Simulation summary

1. Au2Er (I4/mmm, no. 139): r2SCAN+D3 V/N 19.9 Å³ per atom [expt.: volume = 19.94 Å³/atom (diffraction)]
2. olivine-type Cd2GeO4 (Pnma): PBEsol V/N 13.7 Å³ per atom [expt.: volume = 13.54 Å³/atom (diffraction)]